Task: estimate the HISS result for Ga3AsBi2 [I-4m2, no. 119] (constrained to the Ga3AsSb2 lattice).
Answer: calculated electronic band gap 0.00 eV

Q: What does HISS give for TaIrGe [F-43m, no. 216] ((110) plane strained biaxially by -2%)?
A: The calculated electronic band gap is 1.76 eV.
In the lab, unstrained TaIrGe (cubic half-Heusler (LiAlSi-type), F-43m) shows a band gap of 1.64 eV (ceramic, 300 K, UV-vis diffuse reflectance).